We ran r2SCAN meta-GGA on Al2CS in #115 and found that its atomic volume is 15 Å³ per atom.

We ran r2SCAN meta-GGA on Ru2TaSi in #123 and found that its atomic volume is 14 Å³ per atom.

We ran HSE12s on Ni2GeO4 in #227 (external pressure of 12 GPa) and found that its atomic volume is 9 Å³ per atom.

When GaZnHfMg in #47 ((010)-plane biaxial strain: +0.75%) is calculated with r2SCAN meta-GGA, the atomic volume is 17 Å³ per atom.

When TiNb2Ru5Al2 in P4/mmm is calculated with SOGGA, the atomic volume is 14 Å³ per atom.

When RbKTl2Au4Te4 in C2/m is calculated with HISS, the atomic volume is 32 Å³ per atom.

When MgTe (P63mc) is measured, the volume is 32.42 Å³/atom (diffraction). We ran r²SCAN-L on B3 MgTe and found that its atomic volume is 33 Å³ per atom.

We ran HSE06 hybrid DFT on Ga4InN3As2 in #160 and found that its atomic volume is 16 Å³ per atom.

When Ba2MgIn3 in Cm is calculated with HSE06 hybrid DFT, the atomic volume is 33 Å³ per atom.

We ran DFT (PBEsol) on Ta2Mo2CN3 in Pm and found that its atomic volume is 10 Å³ per atom.

When InAl2P2Sb in P3m1 (+3.6% biaxial strain in the (0001) plane) is calculated with vdW-DF2, the atomic volume is 28 Å³ per atom.

When Sc3LaS4 in #221 ((001)-plane biaxial strain: -0.75%) is calculated with SCAN+rVV10, the atomic volume is 20 Å³ per atom.

When Al2InNAs2 in #156 ((0001)-plane biaxial strain: -1.5%) is calculated with PET-OMAD-S (machine-learned potential), the atomic volume is 20 Å³ per atom.

When Mg2HgSTe2 in Imm2 is calculated with HSE06 hybrid DFT, the atomic volume is 30 Å³ per atom.

When Al5In2P7 in #160 is calculated with r2SCAN meta-GGA, the atomic volume is 22 Å³ per atom.

In experiments on TaB2 (P6/mmm), the volume is 8.81 Å³/atom (diffraction). When AlB2-type TaB2 is calculated with PET-OMat-S (machine-learned potential), the atomic volume is 9 Å³ per atom.

When Ge3S2Se4 in #164 is calculated with rev-vdW-DF2, the atomic volume is 22 Å³ per atom.

In experiments on NiAsSe (P213), the volume is 16.66 Å³/atom (diffraction). We ran DFT (PBEsol) on NiAsSe in #31 and found that its atomic volume is 17 Å³ per atom.

When Cd3Mg2SeTe4 in #160 ((10-10)-plane biaxial strain: +0.8%) is calculated with PET-MAD-S 1.6 (machine-learned potential), the atomic volume is 33 Å³ per atom.

In experiments on Ta2NiO6 (P42/mnm), the volume is 11.33 Å³/atom (diffraction). When trirutile Ta2NiO6 is calculated with DFT (PBEsol), the atomic volume is 11 Å³ per atom.

We ran DFT (PBEsol) on Al2GaAs3 in #156 and found that its atomic volume is 23 Å³ per atom.

We ran PET-OMAD-S (machine-learned potential) on GaCuPdBa in #160 ((0001)-plane biaxial strain: -3%) and found that its atomic volume is 22 Å³ per atom.

We ran DFT-LDA on RbIrS2 in R-3m and found that its atomic volume is 20 Å³ per atom.

We ran SG4 on Ga3InSb2As2 in #6 and found that its atomic volume is 27 Å³ per atom.